Computed values

potassium lead cadmium telluride K₂PbCd₂Te₄ (space group C2/m, No. 12), uniaxial [100] strain of +2% / GGA-PBEsol / mean atomic volume 34.7 Å3/atom
ScAl₆BN₈ (space group P3m1, No. 156) / rev-vdW-DF2 / calculated band gap 2.84 eV
SrAg₂Sn₃ intermetallic (space group P6/mmm, No. 191) / r²SCAN / enthalpy of formation -0.21 eV atom⁻¹
Ag₃Pd₅ intermetallic (space group Cm, No. 8) / r²SCAN / ρ_calc 11.29 g/cm3 / average distance from each atom to its closest neighbor 2.785 Å / unit-cell edge length a 19.07 Å / cell parameter along the b axis 2.790 Å / c-axis lattice parameter 4.887 Å / β (conventional cell) 104.6 degrees
vanadium palladium telluride VPd₅Te (space group P4/mmm, No. 123), +1.5% strain along [001], no Poisson relaxation / GGA-PBEsol / average distance from each atom to its closest neighbor 2.732 Å / shortest V–neighbor distance in the first coordination shell 2.729 Å / longest V bond length in the first coordination shell 2.743 Å
BaLaNiSbO6 (space group Cm), at 8 GPa / HSE / calculated band gap 4.11 eV
Sc2Y2GaN5 (space group R-3m), on the lattice of Sc2In2GaN5 / HSE / calculated band gap 1.16 eV
keatite (SiO₂) (space group P4₃2₁2, No. 96), uniaxial [001] strain of +1.5% / GGA-PBEsol / mean atomic volume 14.5 Å3/atom; vs measured: unstrained SiO2 (P41212): volume 13.34 Å³/atom (diffraction)